We ran PBE+D3(BJ) on a sheet of Al2PCl (Pmn21) (1 layer) and found that its theoretical energy band gap is 0.66 eV.

We ran r²SCAN on YRu2Si2 (I4/mmm) and found that its V/N is 16.6 Å³/atom.

When ZnBaAsF(100) surface (P4/nmm) (8.4 Å thick film) is calculated with PBE+D3(BJ) (remark: doubtful: it includes the strain energy of another functional's geometry), the surface energy σ is 0.77 J/m^2.

When the (110) surface of zinc-blende MgSe (F-43m) (10.5 Å film) is calculated with GGA-PBEsol, the ionization potential (IP) is 6.20 eV.

We ran GGA-PBEsol on AgAlS2 (P3m1) and found that its unit-cell edge length a is 3.496 angstrom, its lattice constant c is 6.754 angstrom, its ρ_calc is 4.623 g/cc, its average nearest-neighbor distance ⟨dNN⟩ is 2.397 angstrom and its shortest nearest-neighbor distance is 2.370 angstrom. Experiment gives it a = 3.5, c = 6.84 Å (diffraction). Experiment gives AgAlS2 (chalcopyrite, I-42d) a density of 3.94 g/cm³.

We ran GGA-PBEsol on ordered Cs₀.₇₅K₀.₂₅AgO (Imm2) and found that its ρ_calc is 5.105 g/cc, its average nearest-neighbor distance ⟨dNN⟩ is 2.310 angstrom, its unit-cell edge length a is 6.058 angstrom, its unit-cell parameter b is 9.896 angstrom, its lattice constant c is 10.13 angstrom and its average distance between Cs and its 4 nearest neighbours is 2.980 angstrom.

We ran GGA-PBE on Y2PtZn (P4/mmm) and found that its formation enthalpy is -0.80 eV per atom.

When MnMoN₂ (manganese molybdenum nitride) (P6₃/mmc) is calculated with HSE06, the largest local magnetic moment (spin contribution) is 2.885 μB.

When a neutral Ge vacancy (site 2 of 2) in SnGe2Te3 (Cm) (24-atom cell, from the pure elements) is calculated with LDA (remark: doubtful: it includes the strain energy of another functional's geometry), the defect formation enthalpy ΔHf is 0.70 eV.

When the (101) surface of Cu2TlSe2 (I4/mmm) (7.3 Å film) is calculated with GGA-PBEsol, the electronic DOS in a window of about ±0.2 eV centered on the Fermi energy is 0.396 states/eV per atom.

When the (001) surface of rutile VO2 (P42/mnm) (5.6 Å film) is calculated with GGA-PBEsol, the surface energy σ is 1.25 J/m^2.

When a 2D sheet of ordered FeSe₀.₅Te₀.₅ (P4mm) (number of layers: 4) is calculated with rev-vdW-DF2, the electronic DOS in a window of about ±0.2 eV centered on the Fermi energy is 0.744 states/eV per atom, the spin polarisation of the electronic states near the Fermi level is -0.16 % and the largest local magnetic moment (spin contribution) is 1.777 μB.

When a neutral Zn vacancy defect in ordered Mg₀.₅Zn₀.₅S₀.₅Se₀.₅ (P3m1) (36-atom supercell, referenced to the pure elements) is calculated with MACE-MPA-0+D3(BJ) (machine-learned potential), the defect formation enthalpy ΔHf is 3.19 eV.

We ran HSE06 on a thin (11-20)-oriented layer of SrCd₂Sb₂ (strontium cadmium antimonide) (approximately 9 Å thick, with P on the outermost Sb sites) and found that its theoretical minimum vertical band gap is 1.143 eV.

We ran HSE06@PBE on the (11-20) surface plane of BaCa₂Sb₂ (barium calcium antimonide) (P-3m1) (5.1 Å thick film) and found that its theoretical energy band gap is 1.82 eV.

When the (100) surface plane of ScAuGe (scandium gold germanide) (P4/nmm) (7.1 Å thick film) is calculated with GGA-PBEsol, the theoretical energy band gap is 0.00 eV.

When InGaAlSb₃ (indium gallium aluminum antimonide) (Imm2) is calculated with GGA-PBE (remark: doubtful: it includes the strain energy of another functional's geometry), the formation enthalpy is -0.12 eV per atom.

We ran r²SCAN on a 2D sheet of Pt₃Se₄Te₂ (P3m1) (number of layers: 1) (remark: doubtful: it includes the strain energy of another functional's geometry) and found that its formation enthalpy is -0.39 eV per atom.

We ran SevenNet-0 (machine-learned potential) on a 2D sheet of NiSnBr₆ (nickel tin bromide) (R3) (number of layers: 1) (remark: doubtful: it includes the strain energy of another functional's geometry) and found that its formation enthalpy is -0.69 eV per atom.

When a Hg atom occupying a Ga lattice site in GaCrS₂Br₂ (Pmm2) (doped with 25% mercury) is calculated with rev-vdW-DF2, the unit-cell edge length a is 3.604 angstrom, the unit-cell parameter b is 4.747 angstrom, the lattice constant c is 8.219 angstrom, the doped-site bond distance d_avg, averaged over the 6 nearest neighbours is 2.738 angstrom and the per-atom volume change ΔV/V0 is 3.166 %.

We ran GGA-PBE on the (001) surface plane of NiS₂ (nickel sulfide) (Pnma) (5.5 Å thick film) and found that its workfunction is 5.17 eV.

When In substituting for Mo in MoSiC2 (P-4m2) (1 in 8) is calculated with GGA-PBE (remark: doubtful: it includes the strain energy of another functional's geometry), the substitution energy is 0.04 eV.

When AlBN₂ (R3m) is calculated with GGA-PBEsol, the theoretical minimum vertical band gap is 3.828 eV.

When AlIn3N2P2 (Cm) is calculated with r²SCAN (remark: doubtful: it includes the strain energy of another functional's geometry), the formation enthalpy is -0.31 eV per atom.

We ran HSE06 on a Hf atom occupying a Sc lattice site in AlScO₃ perovskite (Pnma) (doped with 25% hafnium) (remark: doubtful) and found that its total spin moment ms of the cell is 0.000 μB and its largest local magnetic moment (spin contribution) is 0.001 μB.

We ran GGA-PBE on Sc₂CSe(11-20) surface (R3m) (5.7 Å thick film) and found that its ionization potential (IP) is 3.65 eV.

When Ga₃P₂As(010) surface (Imm2) (17.8 Å thick film) is calculated with RPBE, the E_vac − E_CBM is 4.01 eV.

We ran GGA-PBEsol on ordered Hf₀.₅Zr₀.₅C(10-10) surface (R-3m) (3.8 Å thick film) and found that its ionization potential (IP) is 3.63 eV.

We ran GGA-PBEsol on ordered Sn₀.₅Ge₀.₅(0001) surface (R-3m) (film thickness: 21.5 Å, termination: H) (remark: doubtful) and found that its electronic DOS in a window of about ±0.2 eV centered on the Fermi energy is 0.036 states/eV per atom.

We ran r²SCAN on the (11-20) surface plane of Cs₂O (cesium oxide) (R-3m) (4.3 Å thick film) (remark: doubtful: it includes the strain energy of another functional's geometry) and found that its surface energy σ is 0.14 J/m^2.

When a neutral S vacancy (next to 6 Lu) in Lu3ScS4 (Pm-3m) (32-atom cell, from the pure elements) is calculated with r²SCAN+SOC (remark: doubtful: it includes the strain energy of another functional's geometry), the defect formation enthalpy ΔHf is 4.15 eV.

When Ta3Hf3Ti2Si8 (Pmm2) is calculated with GGA-PBE, the theoretical energy band gap is 0.00 eV.